mBJ predicts that Cs₂CdSn₃Se₈ (space group P2₁2₁2₁) (on the r2SCAN+rVV10 structure) has a calculated least direct gap of 1.88 eV. As measured, Cs2CdSn3Se8 (P212121) has a band gap of 2.16 eV (orthorhombic).

CAM-B3LYP predicts that CdGeP₂ chalcopyrite (on the r2SCAN structure) has a calculated least direct gap of 4.04 eV. In experiments on it, the band gap is 1.7 eV (single crystal, absorption edge and electroreflectance).